DFT results

AuCs (Pm3̄m, cubic) by hybrid DFT (HSE06) => theoretical band-gap energy 1.08 eV [lab value: band gap 2.5 eV]
1T-VS₂ by r2SCAN+rVV10 => incompressibility 42 GPa
TcBa₂CsO₆ (P2₁/c, monoclinic) by DFT (r2SCAN) => mean atomic volume 17.3 Å^3/atom
La3SmNi4 (Pm), (012) surface, no spin by DFT (r2SCAN) => surface energy 0.92 J m⁻²